Simulation summary

Formula & Symmetry & System & Functional & Result & measured \\
\hline
Pb3WO6 & Fm-3m & at 3 GPa & LAK & computed E$_{gap}$ 0.51 eV & - \\
Heusler FeCo$_2$Ge & Fm$\bar{3}$m, no. 225 & under biaxial strain of -3% in the (110) plane & PBEsol & magnetic moment 1.33 Bohr magnetons per atom & unstrained FeCo2Ge (full-Heusler, Fm-3m): saturation moment per atom = 1.385 μB \\